Calculated properties

We ran EAM (force field) on PtCu₄Al₂ (R3m, rhombohedral) (uniaxial strain ε = -1.6% along [0001]) and found that its elastic strain energy is 1.556 meV per atom and its longitudinal stress in uniaxial tension (+) or compression (−) is -2.350 GPa.

When magnesium tin nitride (R3m, rhombohedral) (under 7.5 GPa) is calculated with PBE, the cell parameter a is 3.375 Å, the c lattice constant is 16.61 Å, the D_calc is 5.200 g/cm3, the average nearest-neighbor distance is 2.029 Å, the d_min(Sn–first shell) is 1.989 Å and the maximum first-shell bond length around tin is 2.124 Å.

We ran HSE06@PBE on K4ZnP2 (R-3m) (+0.5% biaxial strain in the (0001) plane) and found that its theoretical band gap is 1.55 eV.

When GaAlO3 (R3c) is calculated with PBE, the D_calc is 5.120 g/cm3 and the average nearest-neighbor distance is 1.901 Å.

When WMoSe4 (P-6m2) is calculated with PBEsol, the theoretical minimum direct band gap is 1.332 eV. In the lab, WMoSe4 (alloy, P63/mmc) shows a smallest direct gap of 1.6 eV (80 K, reflectance).

When half-Heusler TiNiSi is calculated with PBE+SOC, the V/N is 14.5 Å3/atom. Measurements on TiNiSi (Pnma) find a volume of 13.19 Å³/atom (diffraction).

We ran PBEsol on ordered Ga₀.₇₅Al₀.₂₅Sb (P1, triclinic) (Cm ordering, 42% unlike pairs) and found that its V/N is 28.7 Å3/atom.

We ran PBE on BaLa₃As₃S (P6̄m2, hexagonal) and found that its V/N is 35.3 Å3/atom.

We ran r2SCAN+rVV10 on RuSi₂ (Fm3̄m, cubic) (remark: without LO-TO splitting) and found that its ω_max(Γ) is 271 cm^-1.

We ran PET-OMat-S (machine-learned potential) on GaAl4Sb5 (Cm) and found that its V/N is 30.2 Å3/atom.

We ran PBE+D3(BJ) on SnMo₃S₈ (P6̄m2, hexagonal) and found that its formation enthalpy is -0.74 eV/atom.

We ran PBE on MnCoPd₂ (Pmmm, orthorhombic) (uniaxial strain ε = -0.5% along [001]) and found that its maximum first-shell bond length around manganese is 2.767 Å and its mean transverse strain ε_trans is 0.132 %.

When zinc silicon nitride (R3m, rhombohedral) (uniaxial strain ε = -1.5% along [112̄0]) is calculated with PET-OMAD-S (machine-learned potential), the elastic strain energy is 1.915 meV per atom and the longitudinal stress in uniaxial tension (+) or compression (−) is -3.864 GPa.

When a nanosheet of CdCoBr₄ (under an in-plane biaxial strain of -1%) is calculated with PBE, the ionisation energy is 6.20 eV.

We ran PBE on Cd₂BeS₂Se (Imm2, orthorhombic) and found that its D_calc is 4.573 g/cm3, its average nearest-neighbor distance is 2.394 Å, its cell parameter a is 3.905 Å, its lattice parameter b is 3.967 Å, its c lattice constant is 17.67 Å and its mean distance between the beryllium site and the 4 closest atoms is 2.262 Å.

We ran PBEsol on SrAg2ZrSn2 (R3m) and found that its cell parameter a is 4.632 Å, its c lattice constant is 24.10 Å, its D_calc is 7.032 g/cm3, its average nearest-neighbor distance is 2.795 Å, its d_min(Sr–first shell) is 2.979 Å and its maximum first-shell bond length around strontium is 3.492 Å.

When HCrO₂ (Pm, monoclinic) (uniaxial strain ε = +2.4% along [001]) is calculated with SevenNet-l3i5 (machine-learned potential), the V/N is 9.2 Å3/atom. Experiment gives unstrained HCrO2 (Pmn21) a volume of 7.82 Å³/atom (diffraction).

We ran r²SCAN on B2 nickel monoaluminide (Pm3̄m, cubic) (uniaxial strain ε = +2% along [111]) and found that its average DOS within approximately ±0.2 eV of the Fermi level is 0.399 states/eV per atom, its ⟨v_F⟩ is 7.561 10⁵ m/s, its elastic strain energy is 4.332 meV per atom and its longitudinal stress in uniaxial tension (+) or compression (−) is 5.925 GPa.

When GeSiCSn (Pmn21) is calculated with LDA (remark: doubtful: it includes the strain energy of another functional's geometry), the formation enthalpy is 0.20 eV/atom.

We ran PBE on Sr₂TiPbO₆ (Fm3̄m, cubic) (at the lattice parameters of Ba₂TiPbO₆) and found that its theoretical minimum direct band gap is 1.261 eV.

When ordered Ge₀.₅Si₂.₅N₄ (I4̄, tetragonal) ((110) biaxial strain, ε = +3%) is calculated with PET-OMAD-S+D3(BJ) (machine-learned potential), the elastic strain energy is 27.17 meV per atom and the average in-plane normal stress (+ tensile, − compressive) is 14.28 GPa.

When HfSn3Se8 (I-42m) is calculated with PBEsol, the formation enthalpy is -0.43 eV/atom.

When Ga5AlN6 (R3) (+1% uniaxial strain along [0001]) is calculated with r2SCAN+D3(BJ), the hole effective mass (harmonic mean over directions) is 0.551 mₑ.

We ran SevenNet-0 (machine-learned potential) on ordered HgSe₀.₄Te₀.₆ (Cm, monoclinic) and found that its lowest optical phonon frequency at Γ (imaginary shown as negative) is 14.74 cm^-1.

When fluorite-type tin dioxide is calculated with revPBE, the average DOS within approximately ±0.2 eV of the Fermi level is 0.032 states/eV per atom.

We ran PBEsol on SrFe2P4O14 (P-1) (-1.5% biaxial strain in the (001) plane) (remark: not the ground state) and found that its maximum first-shell bond length around iron is 2.106 Å and its out-of-plane strain normal to (001) is 1.355 %.

When Fe₂Ni (P3̄m1, trigonal) ((101̄0) biaxial strain, ε = -0.75%) is calculated with PBEsol (remark: doubtful), the spin polarization P close to the Fermi level is -46.52 %.

When rhenium hexachloride (R3̄, rhombohedral) (uniaxial strain ε = -1% along [0001]) is calculated with r2SCAN+rVV10, the V/N is 23.4 Å3/atom.

We ran r²SCAN on CaC2-type lanthanum dicarbide (uniaxial strain ε = +0.8% along [001]) (remark: without LO-TO splitting) and found that its ω_max(Γ) is 1676 cm^-1.

When BiSb₃Te₆ (Cm, monoclinic) (+2% biaxial (001) strain at constant perpendicular cell length) is calculated with PBE+D3(BJ) (remark: doubtful: the k-mesh, or the interpolation on it, may be too coarse), the average DOS within approximately ±0.2 eV of the Fermi level is 0.056 states/eV per atom.

When SrNi₂As₂ (I4/mmm, tetragonal) ((001) biaxial strain, ε = +2%) is calculated with PET-MAD-S 1.6 (machine-learned potential), the elastic strain energy is 5.383 meV per atom and the average in-plane normal stress (+ tensile, − compressive) is 2.301 GPa.

When FeCoNi₂ (Pmm2, orthorhombic) is calculated with PBEsol, the V/N is 10.6 Å3/atom.